Simulation summary

Compound, Space group, System, Functional, Cell volume per atom [Å³ per atom], expt.
B₅P₃As₂, "R3m, No. 160", +3% uniaxial strain along [0001], PET-OMAD-S (machine-learned potential), 12.7, -
ordered In₀.₅Ga₀.₂₅Al₀.₂₅As, "P4̄2m, No. 111", -, MACE-MPA-0 (machine-learned potential), 26.6, -
BaAl₄, "I4/mmm, No. 139", -, PBEsol, 23.0, -
HfO2, P42/nmc, +3% biaxial strain in the (001) plane, rev-vdW-DF2, 11.4, unstrained HfO2 (P21/c): volume = 11.53 Å³/atom (diffraction)
ordered MnPS₁.₅Se₁.₅, "R3, No. 146", +1% biaxial strain in the (0001) plane, rev-vdW-DF2, 21.7, -
β-indium(II) selenide, -, -3% biaxial strain in the (0001) plane, PET-OMAD-S+D3(BJ) (machine-learned potential), 26.3, -
BaCdAsF, "P4/nmm, No. 129", -, PET-MAD-S 1.6 (machine-learned potential), 23.5, -
Co4TaZrSi4, C2/m, -, r2SCAN, 12.9, -